We ran HSE06+BSE on beta-cristobalite silica (space group I$\bar{4}$2d) (shear strain of +1.2% between the [110] and [001] directions) and found that its lowest direct exciton binding energy is 1.343 eV and its real part of the complex refractive index at 589 nm with excitonic effects is 1.545. Experimentally, unstrained SiO2 (quartz, P3121) has a refractive index of 1.553 (at 589.3 nm, 293 K). Experimentally, unstrained SiO2 (α-quartz, P3121) has an exciton binding energy of 0.6 eV (single crystal, approximate, absorption edge minus first exciton peak). When SrNbSbO$_{6}$ (space group P312) is calculated with HSE06+BSE, the lowest direct exciton binding energy is 0.766 eV and the real part of the complex refractive index at 589 nm with excitonic effects is 2.099. We ran HSE06+BSE on Ag$_{3}$TiF$_{7}$ (silver titanium fluoride) (space group Cm) and found that its lowest direct exciton binding energy is 1.167 eV and its E$_{opt}$ (first bright exciton) is 2.895 eV. When RbO$_{3}$Cl (space group P2$_{1}$/m) is calculated with HSE06+BSE, the lowest direct exciton binding energy is 3.642 eV, the E$_{opt}$ (first bright exciton) is 4.534 eV and the real part of the complex refractive index at 589 nm with excitonic effects is 1.603. In the lab, RbO3Cl (R3m) shows a refractive index of 1.484 (powder, at 589 nm, along c, grain immersion in white light). We ran HSE06+BSE on P (space group R-3m) and found that its lowest direct exciton binding energy is 0.730 eV, its E$_{opt}$ (first bright exciton) is 3.603 eV and its real part of the complex refractive index at 589 nm with excitonic effects is 2.392. In the lab, P (Cmce) shows an exciton binding of 0.0097 eV (at 12 K, by infrared magneto-reflection, on a single crystal). In the lab, P (cubic) shows a refractive index of 2.12 (at 589 nm). We ran HSE06+BSE on CaMgSF$_{2}$ (space group P4mm) (lattice parameters set to SrMgSF$_{2}$ values) and found that its lowest direct exciton binding energy is 0.454 eV, its E$_{opt}$ (first bright exciton) is 3.916 eV and its real part of the complex refractive index at 589 nm with excitonic effects is 1.986. When zircon-type lutetium orthovanadate (space group I4$_{1}$/amd) (uniaxial [110] strain of +1%) is calculated with HSE06+BSE (remark: doubtful), the lowest direct exciton binding energy is 1.044 eV and the real part of the complex refractive index at 589 nm with excitonic effects is 2.195. We ran HSE06+BSE on K3LaBr6 (space group C2/m) (remark: doubtful) and found that its lowest direct exciton binding energy is 1.889 eV, its E$_{opt}$ (first bright exciton) is 3.975 eV and its real part of the complex refractive index at 589 nm with excitonic effects is 1.839. When SBr (space group Aea2) is calculated with HSE06+BSE, the lowest direct exciton binding energy is 1.774 eV and the E$_{opt}$ (first bright exciton) is 2.565 eV. When Si3GeO8 (space group C2) is calculated with HSE06+BSE, the lowest direct exciton binding energy is 1.547 eV, the E$_{opt}$ (first bright exciton) is 5.661 eV and the real part of the complex refractive index at 589 nm with excitonic effects is 1.592. We ran G0W0+BSE on InHCl (space group I4/mmm) and found that its lowest direct exciton binding energy is 0.751 eV, its E$_{opt}$ (first bright exciton) is 4.138 eV and its real part of the complex refractive index at 589 nm with excitonic effects is 1.961. We ran HSE06+BSE on CsK$_{2}$BiO$_{4}$ (cesium potassium bismuth oxide) (space group I$\bar{4}$2m) (at p = 5 GPa) and found that its lowest direct exciton binding energy is 1.915 eV and its E$_{opt}$ (first bright exciton) is 2.107 eV. We ran HSE06+BSE on rocksalt calcium oxide (space group Fm$\bar{3}$m) (uniaxial [110] strain of -1.6%) and found that its lowest direct exciton binding energy is 0.470 eV, its E$_{opt}$ (first bright exciton) is 5.157 eV and its real part of the complex refractive index at 589 nm with excitonic effects is 2.018. Measurements on unstrained CaO (Fm-3m) find a refractive index of 1.837 (at 600 nm). We ran HSE06+BSE on MgF2 (space group Pa-3) (at 8 GPa) and found that its lowest direct exciton binding energy is 1.476 eV, its E$_{opt}$ (first bright exciton) is 8.458 eV and its real part of the complex refractive index at 589 nm with excitonic effects is 1.455. In the lab, MgF2 (P42/mnm) at ambient pressure shows a refractive index of 1.39 (at 500 nm, wavelength approximate). When yttrium oxybromide (space group R$\bar{3}$m) is calculated with HSE06+BSE, the lowest direct exciton binding energy is 0.727 eV and the real part of the complex refractive index at 589 nm with excitonic effects is 2.030. We ran HSE06+BSE on β-Mg2P2O7 (space group C2/m) and found that its lowest direct exciton binding energy is 1.076 eV, its E$_{opt}$ (first bright exciton) is 6.676 eV and its real part of the complex refractive index at 589 nm with excitonic effects is 1.685. Experiment gives Mg2P2O7 (P21/c) a refractive index of 1.602.